Computed values

Ba6NiPt2 (space group C2/m) | r2SCAN+rVV10 | bulk layer spacing d 7.36 Å | shortest interlayer contact 4.79 Å
Ta-Ru compound TaRu3 (space group Pm-3m, no. 221), (110) surface plane, terminated by half a layer of Ru, with TaRu beneath | r2SCAN meta-GGA | electron work function 4.29 eV
CaB5O8(OH)·H2O (space group P21/c) | r2SCAN+rVV10 | theoretical Eg (monolayer) 6.39 eV | theoretical minimum direct band gap of the monolayer 6.41 eV
Co3Sb4O6F6 (space group R3), (10-11) surface, ending in Sb over O (out of OF) and OF, from the bulk band edges | r2SCAN+U | electron affinity χ 2.78 eV
Ba2LaSbO6 (space group R-3, no. 148), Va_Ba, at the chemical potential limit most favorable to the defect | r2SCAN with HSE06 band edges (remark: further charges may be stable) | defect formation energy with EF halfway between the VBM and CBM -0.36 eV
BiZn2VO6 (bismuth zinc vanadium oxide) (space group P-1, no. 2), Tb_Bi | r2SCAN with HSE06 band edges | ZPL energy for electron capture by the +1 charge state 3.21 eV | lattice relaxation energy for electron capture by the +1 charge state 0.83 eV | mean phonon energy Eph for capture of an electron by the +1 charge state 44 meV | lower bound on the Huang–Rhys factor S for electron capture in charge state +1 18.9 | configuration-coordinate crossing-point barrier for electron capture by the +1 charge state 1.71 eV | PL peak position for radiative electron capture by the +1 charge state 2.38 eV
β-Zn2P2O7 (space group C2/m), Al on Zn's site, in the growth that favours it most | r2SCAN with HSE06 band edges (remark: further charges may be stable) | defect formation energy at the valence band maximum (q = +1) -2.88 eV | defect formation energy at the valence band maximum (q = 0) 2.50 eV
InGa3As4 (indium gallium arsenide) (space group P-43m, no. 215), (110) surface plane, InGaAs2-terminated, with Ga2As2 beneath, from the bulk band edges | HSE06 hybrid DFT | ionization potential (IP) 5.18 eV
Y2CoB10 (yttrium cobalt boride) (space group Pbam, no. 55), (010) surface plane, B-terminated, with B and Y beneath | r2SCAN meta-GGA | surface relaxation Δz of the outer B atoms (relative to the slab center, outward positive) -0.05 Å
Sm2Mn12P7 (samarium manganese phosphide) (space group P-6, no. 174), (11-20) surface plane, Mn-terminated, with P and 2 Mn beneath | r2SCAN meta-GGA | electron work function 3.77 eV
Sc-Pd-In compound Sc2Pd2In (space group P4/mbm, no. 127), (100) surface plane, terminated by half a layer of In, with Pd beneath | r2SCAN meta-GGA | surface relaxation Δz of the outer In atoms (relative to the slab center, outward positive) -0.21 Å
diantimony triselenide (space group R-3c, no. 167), (0001) surface plane, Sb-terminated, with 3 Se beneath, from the bulk band edges | r2SCAN+rVV10 | ionization potential (IP) 4.58 eV; vs measured: Sb2Se3 (orthorhombic, Pbnm setting, Pnma): ionisation energy 5.13 eV ((100) face, XPS valence band edge and secondary electron cut-off)
Ag2GeO3 (space group P212121), (010) surface, ending in Ag over O and AgGe | r2SCAN meta-GGA | surface relaxation Δz of the outer Ag atoms (relative to the slab center, outward positive) -0.57 Å
lecontite (NH4NaSO4·2H2O), (001) surface plane, H-terminated, with H and 2 O beneath | r2SCAN+rVV10 | occupied surface-state energy referenced to the valence band top 0.46 eV | scalar surface stress ½ Tr f (positive if tensile) 0.2 N/m
Cu2TiS3 (copper titanium sulfide) (space group P21/m, no. 11) | r2SCAN+rVV10 | ΔEf -0.85 eV per atom
ZrSnTe (zirconium tin telluride) (space group P4/nmm, no. 129), (Sn_Te + Te_Sn) defect complex, charge: 0 | r2SCAN meta-GGA | site-exchange energy for two neighboring atoms 1.77 eV
PNF2 (space group Cmc21, no. 36) | r2SCAN+rVV10 | distance between the nearest phosphorus and fluorine atoms 1.54 Å | distance between the nearest phosphorus and nitrogen atoms 1.55 Å
strontium magnesium tungstate (space group I4/m, no. 87), (101) surface plane, terminated by half a layer of Mg, with O beneath, from the bulk band edges | r2SCAN meta-GGA | ionization potential (IP) 4.60 eV
N-melilite (Y2Si3O3N4), Va_N (q = 0), N-rich | r2SCAN meta-GGA | ΔEf without atomic relaxation 5.66 eV | net moment change 1 μ_B
B1 tantalum(IV) carbide, dilute Cr impurity | r2SCAN meta-GGA (remark: it replaces Ta; with a chemical potential of -1.38 eV for the replaced atom) | E_sol relative to the pure solute element 0.17 eV
Bi2O2(SO4) (space group C2/c, no. 15), Mg_Bi | r2SCAN with HSE06 band edges | no. of unpaired electrons for defect charge +2 1 | no. of unpaired electrons for defect charge +1 0.00 | no. of unpaired electrons for defect charge -1 0.00
AgCuGa2O4 (silver copper gallium oxide) (space group P-6m2, no. 187) | r2SCAN meta-GGA | convex hull distance ΔE_hull 31 meV per atom | E_coh per atom 4.44 eV per atom | ρ 6.81 g/cm3
hexagonal Li3P (space group P63/mmc), (0001) surface, ending in Li over LiP, from the bulk band edges | HSE06 hybrid DFT | ionization potential (IP) 3.30 eV
ZnNi4O5 (zinc nickel oxide) (space group C2/m, no. 12), (31-2) surface plane, ZnNi4O5-terminated, with ZnNi4O5 beneath, from the bulk band edges | r2SCAN+U | ionization potential (IP) 5.11 eV
Sr2ZnO3 (strontium zinc oxide) (space group Pnma, no. 62), (100) surface plane, Sr-terminated, with O beneath, from the bulk band edges | r2SCAN meta-GGA | electron affinity χ 0.92 eV
AgZn2AlSe4 (silver zinc aluminum selenide) (space group I-42m, no. 121), Si_Al, at the chemical potential limit most favorable to the defect | r2SCAN with HSE06 band edges (remark: further charges may be stable) | defect formation energy at the valence band maximum (q = +1) -0.72 eV | defect formation energy at the valence band maximum (q = -1) 3.80 eV
cadmium monosulfide (space group R3m, no. 160), (10-14) surface plane, S-terminated, with Cd beneath and, on the other side, Cd-terminated, with S beneath | r2SCAN+rVV10 | average surface energy 0.67 J/m² | occupied surface-state energy referenced to the valence band top 0.43 eV | average isotropic surface stress (positive = tensile) 0.1 N/m
orpiment (arsenious sulfide) (space group P21/c, no. 14), As_i | DD-RSH-CAM (remark: further charges may be stable; From another starting structure this defect rearranged the whole cell, so a lower form exists, its energies are upper limits, and its levels may be wrong) | (3+/2+) defect level above the top of the valence band 0.68 eV | (3+/2+) defect level below the bottom of the conduction band 2.35 eV | (2+/1+) defect level above the top of the valence band 0.79 eV | (2+/1+) defect level below the bottom of the conduction band 2.24 eV | (1+/0) defect level above the top of the valence band 2.84 eV | donor ionization energy (1+/0) 0.19 eV
α-quartz germanium(IV) oxide (space group P3121, no. 152), Al_Ge-F_O pair | HSE06 hybrid DFT | (1+/0) defect level above the top of the valence band 0.57 eV | donor ionization energy (1+/0) 4.90 eV
Sr2ZnHfS5 (strontium zinc hafnium sulfide) (space group Cmc21, no. 36), (130) surface plane, S-terminated, with S and S beneath | r2SCAN meta-GGA | surface formation energy 0.64 J/m²
GeSiSe3 (space group C2/m), N on Se's site, site 4i at 0.15 0 0.59, in the growth that favours it most | r2SCAN+rVV10 with HSE06 band edges | defect formation energy at the valence band maximum (q = 0) 2.58 eV | defect formation energy at the valence band maximum (q = -1) 2.69 eV
ceria (ceric oxide) (space group Fm-3m, no. 225), Sc_Ce | HSE06 hybrid DFT (remark: the host may rearrange around Sc_Ce(+1); the host may rearrange around Sc_Ce(+2)) | (2+/1+) defect level above the top of the valence band 0.64 eV | (2+/1+) defect level below the bottom of the conduction band 2.88 eV